Formula	Symmetry	Case	experimental value	Theory	Remark	Highest optical phonon frequency at Γ [cm^-1]
L12 Co3Ta	Pm-3m, #221	-	-	PET-OMat-S (machine-learned potential)	without LO-TO splitting	245
tetragonal Ba2CuO6Sc2	I4/mmm, #139	-	-	MACE-MPA-0 (machine-learned potential)	without LO-TO splitting	706
ScBiAl2O6	I-42m	-	-	MACE-MPA-0 (machine-learned potential)	without LO-TO splitting	751
cubic lead hafnate	-	-	-	PBE	without LO-TO splitting	546
HgSnSTe	P4/mmm	-	-	PBE	without LO-TO splitting	120
B1 zirconium monocarbide	-	-	zone-centre TO phonon = 13 THz, or 434 cm⁻¹ (zone-centre optical mode, TO and LO not distinguished)	PBEsol	without LO-TO splitting	442
tetragonal CoNi2PtSi8	P4mm, #99	-	-	PET-OMat-S (machine-learned potential)	without LO-TO splitting	396
cubic cadmium selenide	F-43m, #216	uniaxially strained by +3% along [001]	unstrained CdSe (zincblende, F-43m): zone-centre TO phonon = 169 cm⁻¹ (300 K)	r²SCAN	without LO-TO splitting	166
rhombohedral ordered AlP0.4As0.6	R3m, #160	(0001) biaxial strain, ε = -1%	-	PBE	without LO-TO splitting	446
orthorhombic CdPbSeTe	Pmm2, #25	-	-	PET-OMat-S (machine-learned potential)	without LO-TO splitting	142
tetragonal KMgN2Sc	P-4m2, #115	-	-	AM05	without LO-TO splitting	507
chalcopyrite zinc germanium arsenide	I-42d, #122	uniaxially strained by -2% along [001]	unstrained ZnGeAs2 (I-42d): highest zone-centre phonon = 276 cm⁻¹ (room-temperature micro-Raman)	PBE	without LO-TO splitting	259
CsGeBrCl2	P4/mmm	-	-	PBEsol	without LO-TO splitting	101
wurtzite cadmium(II) oxide	P63mc, #186	(11-20) biaxial strain, ε = +2%	unstrained CdO (rocksalt, Fm-3m): highest zone-centre phonon = 262 cm⁻¹ (infrared measurements)	PBEsol	without LO-TO splitting	439
monoclinic BiKO6Sn2	C2/m, #12	-	-	MACE-MPA-0 (machine-learned potential)	without LO-TO splitting	694
cubic CoMnSe	F-43m, #216	-	-	LDA	without LO-TO splitting	269
fluorite-type cobalt disilicide	Fm-3m, #225	(001) biaxial strain, ε = -1.5%	-	GFN1-xTB (tight binding)	without LO-TO splitting	349
cubic CsSnBr3	Pm-3m	-1% uniaxial strain along [110]	-	PBE+D3(BJ)	without LO-TO splitting	57
hexagonal lithium persulfide	P63/mmc, #194	-	-	PBEsol	without LO-TO splitting	454
tetragonal Br4CuKRb	I-4m2, #119	-	-	PET-OMat-S (machine-learned potential)	without LO-TO splitting	214
WMoO6	P4/mmm	-	-	PBE	without LO-TO splitting	909
orthorhombic Ge5Si	Imm2, #44	uniaxially strained by -3% along [100]	-	LDA	without LO-TO splitting	405
Cd2SeTe	R3m	-1% biaxial strain in the (0001) plane	-	PBE+D3(BJ)	without LO-TO splitting	179
monoclinic ordered Sn0.5GeSi1.5N4	Pm, #6	-	-	PET-MAD-S 1.6 (machine-learned potential)	without LO-TO splitting	1044